Within DFT (PBE), Ti2NiSn [Ama2] is found to have a ρ of 6.825 g/cm³, a mean nearest-neighbour (NN) spacing of 2.605 Å, a unit-cell parameter a of 4.551 Å, a b-axis length of 9.954 Å, a c-axis lattice parameter of 5.868 Å and a mean distance between the titanium site and the 12 closest atoms of 2.883 Å.

CsCl-type TmCd was studied in DFT (PBEsol), where its density of states N(E) averaged over approximately E_F ± 0.2 eV equals 4.133 states/eV per atom, its average band velocity magnitude at E_F equals 0.894 10⁵ m/s, its spin polarization near E_F equals -85.10 % and its highest spin magnetic moment among all atomic sites equals 1.294 Bohr magnetons.

Within DFT (PBE), orthorhombic KYZr2O6 [Amm2] (remark: doubtful) is found to have an electron band mass of 1.24 m_e.

In experiments on LuPO4 (I41/amd), the formation enthalpy is -1956 kJ/mol (powder, 298.15 K, oxide-melt solution calorimetry). zircon-type lutetium orthophosphate [I41/amd] was studied in MACE-MPA-0+D3(BJ) (machine-learned potential), where its heat of formation equals -3.31 eV per atom.

Within DFT (PBE), a two-dimensional (2D) nanosheet of MgP2TiS6 (remark: not the ground state) is found to have an IP of 4.41 eV.

zinc-blende GaSb [F-43m] (+1.5% uniaxial strain along [110], other dimensions held) was studied in DFT (PBE), where its mean nearest-neighbour (NN) spacing equals 2.699 Å, its minimum first-shell distance around Ga equals 2.699 Å and its d_max from Ga to its first coordination shell equals 2.711 Å.

Within DFT (PBEsol), BaPtZnGa [R3m] is found to have a heat of formation of -0.57 eV per atom.

hexagonal SnSiC2 [P63mc] was studied in PET-OMat-S (machine-learned potential), where its modulus of rigidity (Hill average) equals 114.3 GPa, its VRH Young's modulus equals 275.9 GPa, its c11 equals 319.9 GPa, its c12 equals 85.82 GPa, its c13 equals 52.75 GPa and its c33 equals 391.0 GPa.

WMoSe3Te [P3m1] was studied in r2SCAN+rVV10 (remark: doubtful: it includes the strain energy of another functional's geometry), where its heat of formation equals -0.53 eV per atom.

Within DFT (PBEsol), trigonal ScCu2InO4 [P-3m1] is found to have a unit-cell parameter a of 3.253 Å, a c-axis lattice parameter of 11.41 Å, a ρ of 5.573 g/cm³, a mean nearest-neighbour (NN) spacing of 1.895 Å, a minimum first-shell distance around Sc of 2.122 Å and a d_max from Sc to its first coordination shell of 2.122 Å.

orthorhombic GdY3V4O16 [C222] was studied in PBE+U, where its atomic volume equals 13.9 A^3/atom.

Within LAK, BaHgGeSe4 [Ama2] (+3.6% shear strain between [001] and [010]) is found to have a hole effective mass (harmonic mean over directions) of 0.808 m_e.